First-principles data

When wurtzite InP (space group P6_3mc, no. 186) (-2.4% equibiaxial strain in (10-10), other strain components zero) is calculated with LDA, the calculated band gap is 0.67 eV. In the lab, InP (P63mc) shows a band gap of 1.42 eV (nanostructure, 300 K, photoluminescence).